Simulation summary

Al3Ni3Zr2Y (#44) ((001) plane strained biaxially by +2.4%) was studied in DFT-PBE, where its density of states within about 0.4 eV of the Fermi level equals 0.639 states/eV per atom and its mean in-plane stress, positive in tension equals 4.264 GPa.
Within DFT (LDA), Sn3Ge2Si (#156) is found to have a formation energy of 0.08 eV per atom.
VTaN2 (#187) (external pressure of 6 GPa) was studied in revTPSS, where its density of states within about 0.2 eV of the Fermi level equals 0.074 states/eV per atom.
Within DFT-r2SCAN, NiAs-type CuSn (#194) ([0001] axis strained uniaxially by +1%) is found to have a lattice constant a of 4.134 Å, a lattice constant c of 5.054 Å, a density of 8.092 g/cm³, a mean distance to the nearest neighbour of 2.614 Å, a shortest distance from Cu to its first shell of neighbours of 2.527 Å and a longest distance from Cu to its first shell of neighbours of 2.701 Å. When unstrained CuSn (NiAs type, P63/mmc) is measured, a = 4.19, c = 5.086 Å.
Within DFT (LDA), TiZrHf2O8 (#115) (ε_biax = +2.4% in the (001) plane, all other strains zero) (remark: doubtful) is found to have a longest distance from Zr to its first shell of neighbours of 2.160 Å.
Within DFT-PBE, TiSiO4 (#3) (remark: doubtful) is found to have a hole mass (harmonic mean over directions) of 2.333 m_e.
Within DFT (LDA), FeRuTa2 (#123) is found to have a net magnetic moment of 0.32 μB per atom.
rock-salt KCl (Fm-3m) was studied in PW91, where its volume equals 32.0 Å³ per atom. In experiments on it, the volume is 30.94 Å³/atom (diffraction).
Within DFT-PBE, Cu3HgC (Pm-3m) (-2.4% biaxial strain in the (001) plane) is found to have a volume of 12.5 Å³ per atom.
Co4C2AsCl (#187) was studied in DFT-PBEsol, where its formation energy equals 0.12 eV per atom.
PdRu3Li3O8 (#166) was studied in DFT-PBEsol, where its net magnetic moment equals 0.20 μB per atom.
Within PET-OMat-S (machine-learned potential), PbGe3SeSTe2 (#6) is found to have a lowest optical phonon at the zone centre (negative if imaginary) of 37.60 cm⁻¹.
Within PET-OMAD-S+D3(BJ) (machine-learned potential), SeS2 (#5) (ordered P1 structure with 33% unlike-atom pairs) (remark: doubtful: it relaxed to a cell whose proportions differ from the given one's by over 8%) is found to have a formation energy of -0.09 eV per atom.
Within DFT-PBE, RbO4Cl (#216) is found to have a calculated band gap of 5.20 eV.
BaB2ZrO6 (R-3) (+1% biaxial strain in the (0001) plane) was studied in DFT-PBEsol (remark: doubtful), where its hole mass (harmonic mean over directions) equals 2.519 m_e.
Within GFN1-xTB (tight binding), SnSi3CGe3 (Cm) (+1.5% biaxial strain in the (100) plane) is found to have a volume of 20.9 Å³ per atom.